r²SCAN gives TiMn2Ga in Fm-3m, no. 225 (lattice parameters set to WMn2Ga values) (remark: doubtful) a net spin moment of 1.2 Bohr magnetons per atom.
HSE06 gives Gd3Pd2Rh4In3 in Imm2, no. 44 a net spin moment of 1.8 Bohr magnetons per atom.
r²SCAN gives NiPt2Rh in P4/mmm, no. 123 a net spin moment of 0.5 Bohr magnetons per atom.
r²SCAN gives cerium oxyselenide (Ce2O2Se) in P-3m1, no. 164 (lattice parameters set to Ce2O2S values) (remark: doubtful: the cell isn't fully relaxed) a net spin moment of 0.4 Bohr magnetons per atom.
r²SCAN gives YMnFeAl2C in Pmmm, no. 47 (remark: doubtful: the cell isn't fully relaxed) a net spin moment of 0.6 Bohr magnetons per atom.
HSE06 predicts that VSiC2 in Pmn2_1, no. 31 (lattice parameters set to WSiC2 values) has a net spin moment of 0.2 Bohr magnetons per atom.
HSE06 gives Ni2SiO4 in Fd-3m (+1.6% biaxial strain in the (110) plane, other dimensions held) a net spin moment of 0.6 Bohr magnetons per atom.
rVV10 gives 1T-chromium disulfide a net spin moment of 0.7 Bohr magnetons per atom.
HSE06 gives FeSnF6 in R-3, no. 148 a net spin moment of 0.5 Bohr magnetons per atom.
MGGAC predicts that gadolinium orthovanadate (GdVO4) in P4/nbm, no. 125 (uniaxial ε_[110] = -3%, ε_⊥ = 0) has a net spin moment of 1.2 Bohr magnetons per atom.
TM gives cesium hexachloroplutonate(IV) (Cs2PuCl6) in P-3m1, no. 164 a net spin moment of 0.4 Bohr magnetons per atom.
PBEsol+SOC predicts that NaMoCl6 in R-3, no. 148 has a net spin moment of 0.1 Bohr magnetons per atom.
HSE06+D3(BJ) gives MgV2Br6 in C2/m, no. 12 (lattice parameters set to MgV2Cl6 values) a net spin moment of 0.7 Bohr magnetons per atom.
LDA predicts that dicobalt silicide (Co2Si) in Fm-3m, no. 225 (+2% (001) biaxial strain, out-of-plane dimension fixed) has a net spin moment of 0.1 Bohr magnetons per atom.
PBEsol+SOC predicts that GdMnFeSi2 in I-4m2, no. 119 has a net spin moment of 1.9 Bohr magnetons per atom.
r2SCAN+SOC gives Rh3Si in P4/mmm, no. 123 a net spin moment of 0.4 Bohr magnetons per atom.
LDA predicts that CrPt in P4/mmm, no. 123 (remark: not the ground state; doubtful) has a net spin moment of 0.1 Bohr magnetons per atom.
r²SCAN predicts that Mn3Co4Ge2 in P-3m1, no. 164 has a net spin moment of 1.7 Bohr magnetons per atom.
r²SCAN predicts that Cs2CaMnBr6 in P-3m1 has a net spin moment of 0.5 Bohr magnetons per atom.
PBEsol gives Pd3FeZn2 in P4/mmm, no. 123 (lattice parameters set to Pd3FeCu2 values) a net spin moment of 0.6 Bohr magnetons per atom.
HSE06 gives RuNiMgGa in F-43m (on the lattice of RuNiZnGa) a net spin moment of 0.1 Bohr magnetons per atom.
In the lab, unstrained FeCo2Ge (Fm-3m) shows a saturation moment per atom of 1.498 μB (polycrystal, saturation magnetization). LDA predicts that Heusler FeCo2Ge (under uniaxial strain of +2.4% in the [110] direction) has a net spin moment of 1.2 Bohr magnetons per atom.
PBEsol predicts that Er4PSb3 in Cmmm, no. 65 has a net spin moment of 1.3 Bohr magnetons per atom.
r²SCAN gives ZnNi2V2O8 in Cmce, no. 64 a net spin moment of 0.3 Bohr magnetons per atom.
SCAN gives LaCo5Al2 in I4/mmm, no. 139 a net spin moment of 0.6 Bohr magnetons per atom.
PBEsol+SOC predicts that FePt2Ni2 in C2/m, no. 12 has a net spin moment of 0.9 Bohr magnetons per atom.
r2SCAN+rVV10 predicts that VHfS4 in P-6m2, no. 187 (lattice parameters set to WHfS4 values) has a net spin moment of 0.2 Bohr magnetons per atom.
HSE06 predicts that EuPtAgGe2 in I-4m2 (remark: not the ground state) has a net spin moment of 1.4 Bohr magnetons per atom.
r²SCAN predicts that V3S3SeTe2 in Cm, no. 8 (lattice parameters set to Mo3S3SeTe2 values) has a net spin moment of 0.3 Bohr magnetons per atom.
LDA (VWN) gives BaNi3Li2 in P6/mmm (on the lattice of BaNi3Zn2) a net spin moment of 0.0 Bohr magnetons per atom.
MS-PBEl predicts that HfCuNiAl in F-43m (on the lattice of HfPdNiAl) has a net spin moment of 0.0 Bohr magnetons per atom.
MS-B86bl gives CsCl-type CoZr (remark: not the ground state) a net spin moment of 0.5 Bohr magnetons per atom.